Calculated properties

| formula | symmetry | method | result | lab value |
|---|---|---|---|---|
| BaGaSnH | No. 156 | r2SCAN meta-GGA | volume 24.3 Å³ per atom | - |
| Sb2(AsO4)(PO4) | No. 6 | r2SCAN meta-GGA | mean electron mass 0.96 electron masses | - |
| Ba2SrAsN | No. 40 | HSE06 hybrid DFT | calculated least direct gap 1.60 eV; density 5.12 g/cm³; energy above competing phases 31 meV/atom | - |
| Mg2SnGeP4 | No. 121 | r2SCAN meta-GGA | density 3.23 g/cm³; energy above competing phases 41 meV/atom; cohesive energy 3.38 eV/atom | - |
| Li4O(O2) | No. 12 | r2SCAN meta-GGA | energy of formation -1.70 eV per atom | - |
| MgP2O6 | No. 96 | r2SCAN+rVV10 | lowest optical vibration at Γ 49 cm⁻¹; highest vibration at Γ, with the longitudinal shift 1299 cm⁻¹ | - |
| CH2N2 | No. 4 | HSE06 hybrid DFT | calculated band gap 3.46 eV | - |
| LaIn2Sn | No. 123 | r2SCAN meta-GGA | phonon-limited resistivity at 300 K along the best direction in r2SCAN 15.61 μΩ cm; ratio of the highest to the lowest resistivity by direction in r2SCAN 1.13; phonon-limited resistivity at 77 K by Ziman's formula in r2SCAN 3.66 μΩ cm; rise of the phonon-limited resistivity with temperature at 300 K in r2SCAN 0.34 % per K; Drude lifetime of the electrons at 300 K in r2SCAN 7.1 fs; plasma energy in r2SCAN 6.40 eV | - |
| GaGeTe | No. 166 | r2SCAN+rVV10 | density 5.39 g/cm³ | density = 5.3 g/cm³ (rhombohedral, directly measured, below X-ray density) |
| Li2Rh2Se3S | No. 156 | r2SCANh | volume 17.4 Å³ per atom | - |
| KOH | No. 36 | r2SCAN+rVV10 | energy of formation -1.48 eV per atom | KOH (orthorhombic): formation enthalpy = -425 kJ/mol |
| Cu2HgI4 | No. 82 | HSE06 hybrid DFT | calculated least direct gap 1.83 eV; density 5.75 g/cm³; energy above competing phases -1 meV/atom | Cu2HgI4 (I-42m): band gap = 1.96 eV (film, optical measurement); Cu2HgI4 (α (high-temperature, disordered sphalerite-like), F-43m): density = 6.009 g/cm³ |